DFT results

Within DFT-PBEsol, Ag2BiGaSe4 (I-4) (remark: without LO-TO splitting) is found to have a top optical phonon of 223 cm⁻¹. Within PET-OMat-S (machine-learned potential), Co2AlSi2 (P-3m1) (+0.75% biaxial strain in the (10-10) plane) (remark: without LO-TO splitting) is found to have a top optical phonon of 406 cm⁻¹. C1 Si1 (Imm2) was studied in DFT-r2SCAN (remark: without LO-TO splitting), where its top optical phonon equals 909 cm⁻¹. Measurements on C1 Si1 (3C (zinc blende), F-43m) find a highest zone-centre phonon of 797.5 cm⁻¹ (292 K, FTIR reflectance). C1 Nb1 Sn1 W1 (P-3m1) was studied in PET-MAD-S 1.6 (machine-learned potential) (remark: without LO-TO splitting), where its top optical phonon equals 569 cm⁻¹. Au1 In1 Te2 (P-4m2) was studied in DFT-PBEsol (remark: without LO-TO splitting), where its top optical phonon equals 165 cm⁻¹. Within DFT-HSE06, CaCuPtSi2 (I-4m2) (remark: without LO-TO splitting) is found to have a top optical phonon of 403 cm⁻¹. Within PET-OMat-S (machine-learned potential), B4 Cr1 (Immm) (remark: without LO-TO splitting) is found to have a top optical phonon of 910 cm⁻¹. Within DFT-r2SCAN, Au1 Ti1 Zr2 (P4/mmm) (+0.8% isotropic strain within the (100) plane) (remark: without LO-TO splitting) is found to have a top optical phonon of 233 cm⁻¹. Within DFT (LDA), O6 Ru2 Sr1 (P-31m) (-4.5% isotropic strain within the (0001) plane) (remark: without LO-TO splitting) is found to have a top optical phonon of 649 cm⁻¹. Experiment gives unstrained O6 Ru2 Sr1 (layered hexagonal, Ru honeycomb, P-31m) a highest zone-centre phonon of 632.5 cm⁻¹ (powder, 300 K, polarized Raman). Pt2 S2 Se4 Ti1 (P3m1) (under an applied pressure of 2 GPa) was studied in GFN1-xTB (tight binding) (remark: doubtful: it relaxed to a cell whose proportions differ from the given one's by over 8%; without LO-TO splitting), where its top optical phonon equals 277 cm⁻¹. C1 Sn7 (Pmm2) was studied in DFT-r2SCAN (remark: without LO-TO splitting), where its top optical phonon equals 498 cm⁻¹. Within DFT-PBEsol, BaLa2HfO6 (R3) (remark: without LO-TO splitting) is found to have a top optical phonon of 603 cm⁻¹. Cd3 S3 Te1 Zn1 (P3m1) (-3% isotropic strain within the (0001) plane) was studied in DFT-PBEsol (remark: without LO-TO splitting), where its top optical phonon equals 325 cm⁻¹. Within rVV10, S1 Se1 Sn6 Te4 (P3m1) (remark: without LO-TO splitting) is found to have a top optical phonon of 181 cm⁻¹. PdInSn (Ima2) was studied in DFT-r2SCAN (remark: without LO-TO splitting), where its top optical phonon equals 195 cm⁻¹. Ag1 Cu6 In1 (P-6m2) was studied in PET-OMAD-S (machine-learned potential) (remark: without LO-TO splitting), where its top optical phonon equals 224 cm⁻¹. Within MACE-MPA-0 (machine-learned potential), C1 Ga1 Ti2 (R3m) (remark: without LO-TO splitting) is found to have a top optical phonon of 538 cm⁻¹. Within DFT-r2SCAN, Hf1 O1 Zr3 (Pm-3m) (remark: without LO-TO splitting) is found to have a top optical phonon of 455 cm⁻¹. Within DFT-PBEsol, B1 Ga3 N3 P1 (P3m1) (remark: without LO-TO splitting) is found to have a top optical phonon of 907 cm⁻¹. N1 Ta1 Ti3 (Pm-3m) was studied in DFT-PBEsol (remark: without LO-TO splitting), where its top optical phonon equals 604 cm⁻¹. Within MACE-MPA-0 (machine-learned potential), Ge1 Ir1 Mo1 (Imma) (remark: without LO-TO splitting) is found to have a top optical phonon of 207 cm⁻¹. Within DFT-PBEsol, N1 V1 W1 (P3m1) (remark: without LO-TO splitting) is found to have a top optical phonon of 570 cm⁻¹. Au2 Rb2 Te4 Th1 (C2/m) was studied in PET-MAD-S 1.6 (machine-learned potential) (remark: without LO-TO splitting), where its top optical phonon equals 154 cm⁻¹. Within MACE-MPA-0 (machine-learned potential), TiVN (P4/nmm) (remark: without LO-TO splitting) is found to have a top optical phonon of 592 cm⁻¹. Within DFT-PBEsol, Ba1 Sr1 Te2 (R3m) (remark: without LO-TO splitting) is found to have a top optical phonon of 142 cm⁻¹. Within DFT-PBEsol, sphalerite ZnTe (strained +4.5% in shear between [001] and [110]) (remark: without LO-TO splitting) is found to have a top optical phonon of 185 cm⁻¹. Experiment gives unstrained ZnTe (zinc blende, F-43m) a highest zone-centre phonon of 177 cm⁻¹ (single crystal, 300 K, off-resonance Raman). D022 VNi3 (I4/mmm) was studied in DFT-HSE06 (remark: without LO-TO splitting), where its top optical phonon equals 286 cm⁻¹. Within PET-OMat-S (machine-learned potential), Al1 Sm2 Zn1 (P4/mmm) (in the Sm2ZnIn lattice) (remark: without LO-TO splitting) is found to have a top optical phonon of 197 cm⁻¹. Within DFT-r2SCAN, Ag1 Au1 Sc1 (I4mm) ([110] axis strained uniaxially by +2%) (remark: without LO-TO splitting) is found to have a top optical phonon of 218 cm⁻¹. Al4 As1 N1 P2 (Pmm2) ([001] axis strained uniaxially by +1%) was studied in DFT-PBEsol (remark: without LO-TO splitting), where its top optical phonon equals 516 cm⁻¹. Within MACE-MPA-0 (machine-learned potential), Ca3 O9 Sc4 (R-3) (remark: without LO-TO splitting) is found to have a top optical phonon of 753 cm⁻¹. Hf1 Ru2 Si2 (I4/mmm) was studied in DFT-r2SCAN (remark: without LO-TO splitting), where its top optical phonon equals 520 cm⁻¹.